Calculated properties

1. CdGeTeO6 [P312]: SevenNet-l3i5 (machine-learned potential) (remark: without LO-TO splitting) ω_max(Γ) 667 cm^-1
2. HgSb2Se2Cl2 [C2/m]: DFT (PBEsol) (remark: without LO-TO splitting) ω_max(Γ) 201 cm^-1
3. Cu2CdSnS2Te2 [Fmm2]: DFT (LDA) (remark: without LO-TO splitting) ω_max(Γ) 288 cm^-1
4. CoPdGe4 [R-3m], -3% biaxial strain in the (0001) plane: DFT (PBEsol) (remark: without LO-TO splitting) ω_max(Γ) 248 cm^-1
5. CdRh2Zn [Fm-3m]: HISS (remark: without LO-TO splitting) ω_max(Γ) 217 cm^-1
6. TeOCl2 [Pca21]: r2SCAN+D3(BJ) (remark: doubtful: it relaxed to a cell whose proportions differ from the given one's by over 8%; without LO-TO splitting) ω_max(Γ) 735 cm^-1
7. MgZrCuZn [F-43m]: DFT (PBEsol) (remark: without LO-TO splitting) ω_max(Γ) 269 cm^-1
8. NaLi4NBr2 [R-3m]: PBEsol+D3(BJ) (remark: without LO-TO splitting) ω_max(Γ) 707 cm^-1
9. B4N2PAs [R3m], +0.8% uniaxial strain along [11-20]: DFT (PBEsol) (remark: without LO-TO splitting) ω_max(Γ) 1064 cm^-1
10. Y3Au2Ga [P4/mmm], +0.75% uniaxial strain along [100]: DFT (PBEsol) (remark: without LO-TO splitting) ω_max(Γ) 168 cm^-1
11. MgLuNS [P4/mmm], on the lattice of MgScNS: DFT (PBEsol) (remark: without LO-TO splitting) ω_max(Γ) 465 cm^-1
12. orthorhombic copper germanide, -0.75% biaxial strain in the (001) plane: DFT (PBEsol) (remark: without LO-TO splitting) ω_max(Γ) 251 cm^-1
13. Mg3Zn2O5 [C2/m], +1.5% biaxial strain in the (010) plane, other dimensions held: DFT (r2SCAN) (remark: without LO-TO splitting) ω_max(Γ) 553 cm^-1
14. V3InO6 [R3]: DFT (r2SCAN) (remark: without LO-TO splitting) ω_max(Γ) 605 cm^-1
15. CaAgSn3 [I4mm], on the lattice of BaAgSn3: DFT (PBEsol) (remark: without LO-TO splitting) ω_max(Γ) 171 cm^-1
16. SrAlF6 [Fm-3m], +3.6% biaxial strain in the (001) plane: hybrid DFT (HSE06) (remark: without LO-TO splitting) ω_max(Γ) 597 cm^-1
17. NiPdAg2O4 [P2/m]: DFT (PBEsol) (remark: without LO-TO splitting) ω_max(Γ) 633 cm^-1
18. AlNiCu [P4mm]: SevenNet-0 (machine-learned potential) (remark: without LO-TO splitting) ω_max(Γ) 355 cm^-1
19. Ca2HfZrP4 [P2/m], on the lattice of Sr2HfZrP4: DFT (PBEsol) (remark: without LO-TO splitting) ω_max(Γ) 305 cm^-1
20. LiHfIrGe [F-43m], +4.5% shear strain between [001] and [110]: DFT (PBEsol) (remark: without LO-TO splitting) ω_max(Γ) 429 cm^-1
21. Ni7Ge [Fm-3m]: hybrid DFT (HSE06) (remark: doubtful; without LO-TO splitting) ω_max(Γ) 298 cm^-1
22. HfCu4Ga [F-43m]: MACE-MPA-0 (machine-learned potential) (remark: without LO-TO splitting) ω_max(Γ) 317 cm^-1
23. CrB-type calcium monosilicide, -1% uniaxial strain along [100]: hybrid DFT (HSE06) (remark: without LO-TO splitting) ω_max(Γ) 388 cm^-1 [lab value: CaSi (Cmcm): highest zone-centre phonon 355.9 cm⁻¹ (film, micro-Raman at room temperature)]
24. alpha-tungsten trioxide [P4/nmm], +4.5% shear strain between [001] and [110]: DFT (r2SCAN) (remark: without LO-TO splitting) ω_max(Γ) 1055 cm^-1